Calculated properties

- Ga3 N8 Sc5 (P2/m), indium-on-gallium substitution (site 2 of 2), 1 in every 6 substituted: PBEsol substitution energy 0.9 eV
- As1 Ga4 In1 Sb4 (R3m), neutral gallium self-interstitial, periodic cell with 30 atoms: rMS-RPBEl density of states within about 0.4 eV of the Fermi level 0.154 states/eV per atom
- Al2 La3 Sn2 (Immm), (100) facet, film thickness 8.8 Å: r²SCAN work function 3.5 eV
- Pt2Ni5Ga2 (C2/m), (001) surface, 11.0 Å film: HSE12s computed band gap 0.0 eV
- Si6 V1 W2 (I4/mmm): PBEsol elastic constant C33 513.5 GPa, elastic constant C44 214.2 GPa, Poisson's ratio (Hill average) 0.175, longitudinal speed of sound in a polycrystal 7.412 km/s, transverse speed of sound in a polycrystal 4.650 km/s, elastic Debye temperature 647.0 K
- Ca2MgWO6 (P21/c): r2SCAN+D3(BJ)-ATM volume 11 Å³ per atom; vs experiment: volume = 11.60 Å³/atom (293 K, diffraction)
- Heusler GdCu2In, (110) facet, film thickness 9.3 Å: PBEsol+U magnetic moment 1.8 μB per atom
- Fe4 Mn1 Ni5 Pd2 Pt4 (P2/m): PET-OMat-S (machine-learned potential) shear modulus (Hill average) 85.19 GPa, Young's modulus (Hill average) 219.0 GPa, highest zone-centre vibration of the computed cell 253.7 cm⁻¹, energy of mixing from Fe2Pt2PdNi3 and Fe2Pt2PdMn3 in the C2/m structure -10.29 meV/atom, Poisson's ratio (Hill average) 0.285, longitudinal speed of sound in a polycrystal 4.806 km/s
- Ni8 P1 (I4/mmm), (110) facet, film thickness 10.3 Å: PBEsol work function 5.1 eV
- Mg3La4Y (P4/mmm): r²SCAN density of states within about 0.2 eV of the Fermi level 1.184 states/eV per atom
- B4 Hf1 Ta1 (P6/mmm), neutral tantalum monovacancy, periodic cell with 54 atoms: r2SCAN+SOC density of states within about 0.4 eV of the Fermi level 0.168 states/eV per atom
- As3 Ga5 P1 Sb1 (Imm2), (010) facet, film thickness 8.1 Å: HSE06 (remark: doubtful: it includes the strain energy of another functional's geometry) surface energy 0.6 J/m²